Computed values

[HSE06 hybrid DFT] BaKr2F6 (C2/m): calculated direct band gap = 3.83 eV
[r2SCAN meta-GGA] rubidium niobate (R-3): atomic volume = 16.3 Å³/atom [measured: RbNbO3 (P-1): volume 17.27 Å³/atom (diffraction)]
[r2SCAN meta-GGA] ZnScO2 (P3m1): atomic volume = 12.5 Å³/atom
[r2SCAN+rVV10] Mo2Se5 (P1): atomic volume = 22.1 Å³/atom